formula  symmetry  system  measured  theory  calculated energy band gap [eV]
orthorhombic dimolybdenum carbide (010) surface  -  9.0 Å film  bulk Mo2C (alpha-Mo2C, orthorhombic, Pbcn): band gap = 0 eV (a metal, no gap)  LDA  0.00
Ag₂GeS₃  No. 36  -  band gap = 1.98 eV (optical absorption edge)  r2SCAN0  2.59
vacancy-ordered double perovskite Rb2TeCl6  Fm-3m  -  optical gap = 2.38 eV (300 K, diffuse reflectance)  PBE  2.62
PdPb2  I4/mcm  (101) surface, 4.5 Å film  bulk PdPb2 (I4/mcm): band gap = 0 eV (a metal, no gap)  PBE  0.00